Calculated properties

Ag2Cu2O3 in I41/amd, #141 | r2SCAN meta-GGA | volume 13.2 Å³/atom; vs measured: volume 13.22 Å³/atom (diffraction)
GaTh5Se4 in I4/m | r2SCAN meta-GGA | net moment 0.00 μB/atom
PbBi4Te7 in P-3m1, #164 | r²SCAN+rVV10 | net moment 0.00 μB/atom
AgGaSeS in Cc, #9 | r2SCAN meta-GGA | energy of formation -0.58 eV/atom
Mg8V5O16 in P1, #1 | r²SCAN+U (remark: the magnetic order is undecided) | largest atomic moment 1.50 μB | magnetisation 0.00 T | lead of parallel spins over the best other order -27 meV per magnetic atom
Sr2CaP4 in Fdd2, #43 | HSE06 hybrid DFT | theoretical least direct gap 1.63 eV
Li5Fe7O12 in P2/m, #10 | r²SCAN+U | volume 9.3 Å³/atom
Zr2CdZn2 in P4/mbm, #127 | r2SCAN meta-GGA | bulk modulus 109 GPa
Ba3MoO6 in P21/c, #14 | HSE06 hybrid DFT | theoretical band gap 3.52 eV
Ba2SeO5 in Pnma | diffusion Monte Carlo on cohesion (with LDA's fixed nodes) | cohesive energy by diffusion Monte Carlo 4.55 eV per atom
Cu2SiSe3 in Cc, #9 | HSE06, with r²SCAN's spin-orbit correction | theoretical band gap in the cell 1.43 eV
HfOS in P213 | derived from r²SCAN and from the RPA on formation and cohesion (on r²SCAN's orbitals) | excess of the RPA's formation energy over the functional's 0.037 eV per atom
Hg2Cd3SeS4 in I-4m2, #119 | r2SCAN meta-GGA | shear modulus 15 GPa | Young's modulus 42 GPa
HfTi3O8 in P2/c | r²SCAN+DMFT at 600 K | magnetic ions' share of the states at the poorer edge of the gap by DMFT, taken as 0 if there is no gap or a wide band sets it 0.00 %
B2 titanium aluminide in Pm-3m, #221, double counting: fixed, bands: r2scan, kelvin: 600 | r²SCAN+DMFT at 600 K with a fixed double counting, paramagnetic | paramagnet's gap by DMFT 0.0 eV | mass enhancement by DMFT 1.20 | electronic heat capacity coefficient γ by DMFT, per formula unit 5.3 mJ/(mol K²) | lasting local moment by DMFT 0.19 μB | instantaneous local moment by DMFT 1.609 μB; vs measured: TiAl (phase not stated): band gap 0 eV (metallic, no gap)
Ag2SnTeS2 in Cmc21, #36 | r²SCAN+rVV10 | density 5.45 g/cm³ | energy above competing phases 79 meV/atom | cohesive energy 3.30 eV/atom
Zr2Ga in I4/mcm, (001) surface | r2SCAN meta-GGA | surface energy 1.90 J/m2
cadmium metaarsenate (CdAs2O6) in P-31m, #162, (2-1-12) surface plane | r2SCAN meta-GGA | surface energy 1.01 J/m2
LiGa2V3O8 in R-3m, #166 | HSE06 hybrid DFT | largest atomic moment 1.51 μB | magnetisation 0.00 T | lead of parallel spins over the best other order -74 meV per magnetic atom
Mg2Rh3Si in R-3m, (01-15) surface | r2SCAN meta-GGA | work function 4.14 eV
germanium ditelluride (GeTe2) in I-42d, #122 | r²SCAN+rVV10 | net moment 0.00 μB/atom
ζ-Fe2N-type ditungsten carbide | DFT (PBEsol) | bulk modulus 358 GPa
CaSbO2I in P21/m | r²SCANh | volume 22.1 Å³/atom
Cd2SnSiP4 in I-4, #82 | r2SCAN meta-GGA | density 4.41 g/cm³ | energy above competing phases 4 meV/atom | cohesive energy 3.18 eV/atom